RbCd4As3 (R-3m): calculated and measured properties

Lattice constant a: calculated: DFT (PBEsol) 4.469 Å; DFT (PBE) 4.561 Å | experiment: 4.475 Å (200 K, diffraction)
Volume: calculated: DFT (LDA) 25.28 Å³/atom; r2SCAN+rVV10 26.72 Å³/atom; DFT (r2SCAN) 27.32 Å³/atom; SevenNet-l3i5 (machine-learned potential) 28.42 Å³/atom; DFT (PBE) 28.23 Å³/atom; DFT (PBEsol) 26.43 Å³/atom; PET-OMat-S (machine-learned potential) 28.45 Å³/atom | experiment: 26.70 Å³/atom (200 K, diffraction)
Lattice constant c: calculated: DFT (PBEsol) 36.69 Å; DFT (PBE) 37.62 Å | experiment: 36.946 Å (200 K, diffraction)